First-principles data

Q: What does DFT (r2SCAN) give for TmPt3 (space group Pm-3m)?
A: The cell volume per atom is 16.7 Å³/atom.
As measured, it has a volume of 16.48 Å³/atom (diffraction).

Task: estimate the r2SCANh result for cubic perovskite RbMnF3.
Answer: cell volume per atom 15.0 Å³/atom

Q: What does MS2 give for marcasite-type FeSe2 (space group Pnnm)?
A: The bulk modulus is 119 GPa.
When it is measured, the bulk modulus is 114.1 GPa (marcasite type (ferroselite), single crystal, 298 K, third-order Birch-Murnaghan fit, pressure derivative fixed at 4.6, X-ray diffraction under pressure).

Task: estimate the DFT (PBE) result for CaCu5-type LaNi5.
Answer: total magnetic moment per atom 0.24 μB per atom

Task: estimate the DFT (PBE) result for h-TbInO3.
Answer: lattice parameter a 6.373 Å and lattice parameter c 12.374 Å
Experimentally, it has a = 6.319, c = 12.295 Å (hexagonal YMnO3 type).

Task: estimate the PBE0 result for PbCl2-type ThS2 (space group Pnma).
Answer: lattice parameter a 7.254 Å, length of lattice vector b 4.288 Å and lattice parameter c 8.612 Å
Measurements on it find a = 7.263, b = 4.267, c = 8.617 Å (diffraction, on the paper's own axes).

Q: What does PBE0 give for Li2In2GeSe6 (space group Cc) (on the r2SCAN+rVV10 structure)?
A: The calculated smallest direct band-gap energy Eg,dir is 2.83 eV.
Experiment gives it a band gap of 2.3 eV.

Q: What does r2SCAN+rVV10 give for FeB-type MnB (space group Pnma)?
A: The ΔHf is -0.50 eV per atom.
In experiments on it, the formation enthalpy is -75.3 kJ/mol, or -0.39 eV/atom (298 K).

Task: estimate the r2SCAN+D4 result for Bi12GeO20 (space group I23).
Answer: shear modulus of a randomly oriented polycrystal 35.4 GPa, polycrystalline elastic modulus E 90.0 GPa, isotropic Poisson's ratio 0.273, elastic modulus C11 135 GPa, elastic modulus C12 31.3 GPa and elastic modulus C13 31.3 GPa
In the lab, it shows a shear modulus of 32 GPa, a Young's modulus of 82 GPa, a Poisson's ratio of 0.28, a C11 of 128 GPa (single crystal, constant electric field) and a C12 of 30.5 GPa (single crystal, 300 K).

Q: What does r2SCAN-L give for Ag2Nb(S2)(P2S6) (space group Pnma)?
A: The cell volume per atom is 21.7 Å³/atom.
Experiment gives Ag2Nb(S2)(P2S6) (Pnma) a volume of 20.92 Å³/atom (diffraction).

Q: What does DFT (r2SCAN) give for β-K2SO4 (remark: the highest of several in any direction)?
A: The ωLO(Γ) is 1175 1/cm.

Task: estimate the HSE06+D3 result for HgCr2S4 (space group Fd-3m) (remark: D3 may have made this false).
Answer: calculated smallest direct band-gap energy Eg,dir 1.10 eV
In the lab, it shows an optical gap of 1.4 eV (optical absorption edge).

Task: estimate the vdW-DF-cx result for Al.
Answer: cell volume per atom 16.4 Å³/atom
As measured, it has a volume of 16.41 Å³/atom (diffraction).

Task: estimate the revTPSS result for rock-salt VN (space group Fm-3m).
Answer: shear modulus of a randomly oriented polycrystal 153 GPa, polycrystalline elastic modulus E 391 GPa, isotropic Poisson's ratio 0.278, elastic modulus C11 588 GPa, elastic modulus C12 146 GPa and elastic modulus C13 146 GPa
In the lab, VN (Fm-3m) shows a shear modulus of 142 GPa (NaCl type) and a Young's modulus of 357 GPa (NaCl type). In the lab, VN (Fm-3m) shows a Poisson's ratio of 0.256 (film, VRH average of measured elastic constants) and a C11 of 533 GPa (film, line-focus acoustic microscopy). In the lab, VN (cubic, Fm-3m) shows a C12 of 142 GPa (epitaxial single-crystal film on MgO(001), 2.6 um thick, SAW velocity directional variation).

Q: What does vdW-DF-cx give for β-NiAl?
A: The ΔHf is -0.66 eV per atom.
Experimentally, NiAl (Pm-3m) has a formation enthalpy of -118 kJ/mol (ordered).

Task: estimate the PBE0 result for KSb5S8 (space group Pc).
Answer: calculated E_gap 3.02 eV
In the lab, it shows an optical gap of 1.82 eV (crystalline).

Task: estimate the hybrid DFT (HSE06) result for La2Ti2O7 (space group P2_1) (r2SCAN-optimized structure).
Answer: calculated E_gap 4.49 eV
In experiments on it, the optical gap is 4.0 eV.

Task: estimate the revTPSS result for hcp Cd.
Answer: cell volume per atom 20.8 Å³/atom
In experiments on it, the volume is 21.59 Å³/atom (diffraction).

Q: What does RPBE give for B2 TiNi (space group Pm-3m)?
A: The Ti spin magnetic moment ms is 0.00 Bohr magnetons and the Ni spin magnetic moment ms is 0.00 Bohr magnetons.

Q: What does MS2 give for CsTbCdSe3 (space group Cmcm) (remark: 4f levels left out)?
A: The calculated smallest direct band-gap energy Eg,dir is 2.54 eV.
When it is measured, the band gap is 2.6 eV (single crystal, (001) face).

Q: What does rev-vdW-DF2 give for CeVO4 (space group I4_1/amd)?
A: The bulk modulus is 114 GPa.
In experiments on CeVO4 (I41/amd), the bulk modulus is 118.9 GPa (zircon, high-pressure powder XRD).

Q: What does revPBE+D3 give for perovskite ErFeO3?
A: The static εr is 46.4.

Q: What does r2SCAN+D4 give for GaBr3 (space group P2_1/c)?
A: The cell volume per atom is 32.6 Å³/atom.
Experimentally, it has a volume of 32.76 Å³/atom (diffraction).

Task: estimate the PBE0 result for tetragonal V5Si3.
Answer: total magnetic moment per atom 0.00 μB per atom